Calculated properties

1. W₃Mo₃Co₇ (R3m), uniaxial [0001] strain of +2%: PBE net moment 0.13 μB/atom
2. WS₂, freestanding sheet, in-plane ε_xx = ε_yy = -0.75%: r2SCAN calculated band gap 2.03 eV
3. ordered GaP₀.₂As₀.₈ (R3m): SevenNet-l3i5 (machine-learned potential) energy of formation -0.36 eV/atom
4. SrFe2ZrO6 (Imm2), +0.5% biaxial strain in the (001) plane: MACE-MPA-0 (machine-learned potential) volume 12.1 Å³/atom
5. BaTiO₃ (Amm2), under biaxial strain of +1% in the (001) plane: rigid-ion Morse (force field) (remark: doubtful) energy relative to the unstrained cell 2.726 meV/atom, mean in-plane stress, positive in tension 3.350 GPa
6. TaW₃S₈ (Cm), under biaxial strain of -2% in the (100) plane: PBE+D3(BJ) volume 17.0 Å³/atom
7. CdI₂ (R3̄m): HSE03 calculated smallest direct gap 2.891 eV; vs observed: CdI2 (P63mc): smallest direct gap 3.8 eV (at an unstated temperature, by optical reflectivity, on a single crystal)
8. HgZnNCl (P3m1): PBE0 calculated band gap 0.00 eV
9. NiAs-type TiS, +3% strain along [112̄0], no Poisson relaxation: PBE density of states within about 0.2 eV of the Fermi level 0.647 states/eV per atom, energy relative to the unstrained cell 7.623 meV/atom, uniaxial stress, positive in tension 5.473 GPa
10. MoSSe, freestanding sheet: r2SCAN (remark: doubtful) ionization energy 6.17 eV
11. In3NSb2 (P3m1): PET-MAD-S 1.6 (machine-learned potential) energy of formation 0.14 eV/atom
12. HfGeSi₂O₈ (P222₁): MACE-MPA-0 (machine-learned potential) volume 10.6 Å³/atom